CsRbAgInCl6 (F-43m) / revPBE / K0 22 GPa
SrCd2Sb2, (11-20) film, about 9 Å thick, with As for the outermost Sb / WC / CBM depth below vacuum 3.31 eV
BiSbTe4 (C2/m), (010)-oriented surface, d_slab = 6.9 Å / r2SCAN / E_vac − EF 4.74 eV
BAs (I-4m2), neutral B-on-As antisite, under -0.8% of biaxial strain in the (001) plane, 32-atom cell / PBEsol / cell spin magnetic moment 0.003 μB / highest spin moment of any atom 0.000 μB
rutile-type SiO2, (110)-oriented surface, d_slab = 5.9 Å / HSE06@PBE / computed direct band gap 6.158 eV; vs measured: bulk SiO2 (P42/mnm): optical gap = 8.75 eV (single crystal, 290 K, optical absorption threshold)
vacancy-ordered double perovskite Cs2MoCl6 / r2SCAN / net magnetization 0.22 Bohr magnetons per atom
Sr3TaNb2O9 (P-3m1) / r2SCAN / density of states N(E) averaged over approximately EF ± 0.4 eV 0.231 states/eV per atom / mixing energy relative to SrTaO3 and SrNbO3 in the Pm-3m structure -8.689 meV per atom
TiSi (Cmmm), (010)-oriented surface, d_slab = 6.3 Å / PET-OMat-S (machine-learned potential) / γ_surf 1.02 J m-2
ZrAs2 (Pnma), (001) surface, 4.5 Å film / PBE (remark: doubtful: it includes the strain energy of another functional's geometry) / γ_surf 1.00 J m-2
BiPTa2O4S4 (Cm), freestanding sheet, 1-layer-thick film / PBE+D3(BJ) (remark: doubtful) / ionization potential (IP) 6.32 eV
Be3ZnO4 (Amm2), (110)-oriented surface, d_slab = 5.1 Å / SevenNet-0 (machine-learned potential) / γ_surf 0.99 J m-2
Hf3Ru3BiP2 (P-6) / PBEsol / computed Eg 0.00 eV